Crystal; Symmetry; System; Theory; Remark; Result; lab value
Cs2WI6; Fm-3m; -; PET-OMat-S (machine-learned potential); -; volume 46 Å³/atom; -
Cr5Al2CN2; R-3m; -; hybrid DFT (HSE06); not the ground state; calculated band gap 0.0 eV; -
CaVCrB6; Imm2; -0.8% biaxial strain in the (001) plane; DFT-PBEsol; -; volume 9 Å³/atom; -
InGa2Al3P6; P3m1; -; rSCAN; -; volume 21 Å³/atom; -
TiCo; Pm-3m; uniaxial [111] strain of -3.6%; DFT (r2SCAN); -; "density of states within about 0.2 eV of the Fermi level 0.597 states/eV per atom; mean Fermi velocity 4.338 10⁵ m/s; spin polarisation near the Fermi level 68.74 %"; -
ordered HfS1.5Te0.5; P3m1; -; DFT (LDA); -; density of states within about 0.2 eV of the Fermi level 0.254 states/eV per atom; -
Bi2RuAlO6; R-3; ε_biax = +1% in the (0001) plane; DFT-PBEsol; -; net magnetic moment 0.1 μB/atom; -
potassium cobalt trifluoride; P4/mmm; -; DFT (r2SCAN); -; "density of states within about 0.4 eV of the Fermi level 0.698 states/eV per atom; largest spin moment on one atom 2.731 μB"; ordered moment 3.33 μB (powder, for Co, neutron diffraction)
Ti2Ag5; R-3m; -; DFT-PBEsol; -; formation energy 0.0 eV/atom; -
PtF4; I41md; +1.5% uniaxial strain along [110], other dimensions held; DFT (r2SCAN); doubtful: the cell may not be fully relaxed; mean electron effective mass 4.70 m_e; -
PtN2; Pa-3; +1.6% biaxial strain in the (001) plane; WC; doubtful; mean electron effective mass 0.64 m_e; -
MgB2Te4; I4/m; -; SevenNet-l3i5 (machine-learned potential); without LO-TO splitting; highest zone-center phonon frequency 621 cm-1; -
Mn3FePt4; P4/mmm; -; DFT-PBEsol; not the ground state; volume 14 Å³/atom; -
Ti4NbW3Cu4; P-1; -; hybrid DFT (HSE06); -; density of states within about 0.4 eV of the Fermi level 0.505 states/eV per atom; -
FeGe2; P42/mnm; -; WC; doubtful: it includes the strain energy of another functional's geometry; energy relative to the I4/mcm structure 27.57 meV/atom; -
YScSe2O6F2; Pm; +1.6% biaxial (010) strain at constant perpendicular cell length; DFT (r2SCAN); -; "energy relative to the unstrained cell 3.585 meV/atom; mean in-plane stress, positive in tension 2.719 GPa"; -
NbS; P-6m2; +2% biaxial strain in the (10-10) plane; hybrid DFT (HSE06); -; "density of states within about 0.2 eV of the Fermi level 0.528 states/eV per atom; mean Fermi velocity 6.784 10⁵ m/s; energy relative to the unstrained cell 14.27 meV/atom; mean in-plane stress, positive in tension 7.426 GPa"; -
Ni6Al5Ge; Cmmm; -; r²SCAN+rVV10; -; calculated band gap 0.0 eV; -
IrNiSi; P4/nmm; -; DFT-PBEsol; -; lowest optical phonon at the zone centre (negative if imaginary) 82.77 cm⁻¹; -
MnCoFe2Ni2; P2/m; -; RPA@PBEsol; doubtful: it includes the strain energy of another functional's geometry; formation energy 0.1 eV/atom; -
neptunium monosulfide; Fm-3m; -; DFT (LDA); -; net magnetic moment 1.8 μB/atom; -
rhombohedral KNbO3; R3m; +0.75% shear strain between [11-20] and [1-100]; DFT-PBEsol; -; mean electron effective mass 0.65 m_e; -
Pd4HgO8; R-3m; lattice parameters set to Pd4ZnO8 values; DFT (r2SCAN); -; "mean distance to the nearest neighbour 2.053 Å; mean distance from the Hg site to its 6 nearest neighbours 2.299 Å"; -
calcium zirconium oxide; R-3c; -; DFT (r2SCAN); -; mean electron effective mass 0.73 m_e; -